Q: What does DFT (r2SCAN) give for SrZnAsF (P4/nmm, no. 129)?
A: The E_form is -2.12 eV atom⁻¹.

Q: What does r2SCAN+rVV10 give for AcTaO4 (Pnma)?
A: The E_form is -3.57 eV atom⁻¹.

Q: What does DFT (r2SCAN) give for Hf4GaSn2N2 (P6_3/mmc, no. 194)?
A: The mass per unit volume is 10.76 g/cm3, the formation energy with respect to competing phases is 132 meV atom⁻¹, the cohesive energy (E_coh) is 5.89 eV atom⁻¹ and the total DOS at the Fermi energy is 0.39 per eV per atom.

Task: estimate the DFT-PBEsol result for a Cd3Ga3SbSi2O14(10-11) slab (P321, no. 150) (remark: may be polar).
Answer: surface energy γ 1.14 J/m²

Q: What does DFT (r2SCAN) give for LaHf2N4 (Pnma, no. 62) (remark: the magnetic order is undecided)?
A: The largest local moment is 0.20 μ_B, the magnetisation μ0M is 0.07 T, the spin polarization ratio at the Fermi energy (absolute value) is 28 % and the min(E_non-FM) − EFM is 3 meV per magnetic atom.

Task: estimate the r2SCAN+rVV10 result for Ta4Nb3Te14 (P3).
Answer: modulus of rigidity (G) 21 GPa and Young's modulus E 53 GPa

Task: estimate the DFT (r2SCAN) result for LaHf2N3 (P-3m1, no. 164).
Answer: mass per unit volume 11.10 g/cm3, formation energy with respect to competing phases -22 meV atom⁻¹, cohesive energy (E_coh) 7.02 eV atom⁻¹ and total DOS at the Fermi energy 0.23 per eV per atom

Q: What does DFT (r2SCAN) give for a Zr3Mo2Si3C(10-10) slab (P6_3/mcm, no. 193)?
A: The surface energy γ is 2.03 J/m².

Task: estimate the r2SCAN+rVV10 result for the (331) surface of Ga4SbAs3 (P-43m).
Answer: surface energy γ 0.92 J/m²

Task: estimate the DFT (r2SCAN) result for ScRh3Ge2 (P6mm, no. 183).
Answer: incompressibility 161 GPa

Q: What does r2SCAN+rVV10 give for a NaYTe2(0001) slab (R-3m, no. 166)?
A: The ionization potential (IP) is 3.21 eV.

Q: What does DFT (r2SCAN) give for Ag3Ir3O11 (Pn-3)?
A: The magnetic moment is 0.00 μ_B/atom.

Task: estimate the DFT (r2SCAN) result for Ti18Al5Sb6N9 (Cm, no. 8) (remark: the magnetic order is undecided).
Answer: largest local moment 0.15 μ_B, magnetisation μ0M 0.01 T and spin polarization ratio at the Fermi energy (absolute value) 4 %

Q: What does hybrid DFT (HSE06) give for Na3TmSi2O7 (P6_3, no. 173) (remark: 4f levels left out)?
A: The calculated bandgap is 5.74 eV.

Task: estimate the DFT (r2SCAN) result for Hf2TiO6 (Pbcn, no. 60).
Answer: average volume per atom 11.4 Å^3/atom

Measurements on Ni6Si2B (P-62m) find a volume of 10.38 Å³/atom (diffraction).
Q: What does DFT (r2SCAN) give for Ni6Si2B (P-62m, no. 189)?
A: The average volume per atom is 10.0 Å^3/atom.

Q: What does DFT (r2SCAN) give for Sr3CrO5 (P4/ncc)?
A: The incompressibility is 56 GPa.

Task: estimate the r2SCAN+rVV10 result for Ag(i) in Cd30SnSe21S11 (Cm, no. 8) (remark: may include the filling of a band).
Answer: binding energy of a single interstitial Ag atom 0.09 eV

Task: estimate the RPBE result for a Heusler Co2ZnGe(110) slab.
Answer: H adsorption energy (RPBE) -0.55 eV, S adsorption energy (RPBE) -1.50 eV and difference in energy of adsorption (H minus S) at the GGA-RPBE level 0.95 eV

Task: estimate the r2SCAN, against HSE06's band edges result for H(i) in LiCuZnTe2 (P-4m2, no. 115).
Answer: defect donor level below the conduction band edge 1.15 eV, acceptor transition level relative to the valence band maximum 0.61 eV, deepest defect level measured from the nearest band edge 0.61 eV and E_f(H_i⁺, EF = E_VBM) 1.30 eV

Q: What does hybrid DFT (HSE06) give for ZrO(OH)2 (P2_1/c, no. 14)?
A: The calculated bandgap is 6.02 eV.

Q: What does r2SCAN+rVV10 give for BiInHf2Ti4O16 (P2/c, no. 13)?
A: The modulus of rigidity (G) is 71 GPa and the Young's modulus E is 186 GPa.

Q: What does HSEsol give for MgAl2Si2C4 (P2_1/c, no. 14)?
A: The magnetic moment is 0.00 μ_B/atom.

Q: What does DFT (r2SCAN) give for a BeGeAs2(010) slab (Pna2_1, no. 33)?
A: The surface energy γ is 0.80 J/m².